[GGA-PBEsol] geikielite (MgTiO3) (R-3), at 10 GPa (remark: without LO-TO splitting): highest zone-center phonon frequency = 740 cm-1; vs experimental value: MgTiO3 (R-3) at ambient pressure: highest zone-centre phonon = 714 cm⁻¹ (powder, 293 K, Raman spectroscopy)
[HSE06@PBE] gallium monosulfide (GaS), atomically thin sheet: electron affinity = 3.50 eV
[PBE+D3] mercuric telluride (HgTe) (No. 154), biaxially strained by +1.5% in the (0001) plane: energy relative to the unstrained cell = 2.461 meV/atom, mean in-plane stress, positive in tension = 0.784 GPa
[GGA-PBEsol] Ga2AlAsSb2 (P3m1): elastic constant C33 = 114.6 GPa, elastic constant C44 = 29.46 GPa, Poisson's ratio (Hill average) = 0.256, Vickers hardness (empirical estimate) = 5.063 GPa, longitudinal speed of sound in a polycrystal = 4.506 km/s, transverse speed of sound in a polycrystal = 2.581 km/s
[PET-OMat-S (machine-learned potential)] Ba₄HfZrTi₂O₁₂ (No. 38): volume = 14.3 Å³/atom
[GGA-PBEsol] BaAl2HfO6 (R32): hole mass (harmonic mean over directions) = 1.039 m_e
[SevenNet-0 (machine-learned potential)] Hf₃WC₄ (No. 166), biaxially strained by -1.2% in the (112̄0) plane: energy relative to the unstrained cell = 4.676 meV/atom, mean in-plane stress, positive in tension = -5.322 GPa
[GGA-PBEsol] Cu2ZnGeSe4 (I-4), -2% uniaxial strain along [110]: energy relative to the unstrained cell = 2.246 meV/atom, uniaxial stress, positive in tension = -1.642 GPa
[GGA-PBEsol] V₂TaNbSe₈ (No. 12) (remark: doubtful: it includes the strain energy of another functional's geometry): formation energy = -0.64 eV/atom
[GGA-PBEsol] H₂CdGeO₄ (No. 6), biaxially strained by +0.5% in the (001) plane: hole mass (harmonic mean over directions) = 1.502 m_e
[PBE+D3(BJ)] Ba₃AlAs₃ (No. 64), sheared by +2.25% between the [010] and [001] axes: calculated smallest direct gap = 0.703 eV
[MACE-MPA-0 (machine-learned potential)] Ba₃ZrNb₂O₉ (No. 164): shear modulus (Hill average) = 72.21 GPa, Young's modulus (Hill average) = 186.7 GPa, elastic constant C11 = 242.4 GPa, elastic constant C12 = 99.59 GPa, elastic constant C13 = 109.6 GPa, elastic constant C33 = 231.8 GPa
[GGA-PBEsol] MgCdTe2 (P3m1), -0.75% biaxial strain in the (0001) plane: calculated band gap = 1.30 eV
[DFT-LDA] γ-titanium monoaluminide, pressure: 9 GPa: density of states within about 0.2 eV of the Fermi level = 0.879 states/eV per atom, mean Fermi velocity = 3.773 10⁵ m/s
[SevenNet-0 (machine-learned potential)] SnC₂O₆ (No. 21): lowest optical phonon at the zone centre (negative if imaginary) = -188.2 cm⁻¹
[r²SCAN] ZrPtS₂Se₂, atomically thin sheet: hole mass (harmonic mean over directions) = 0.723 m_e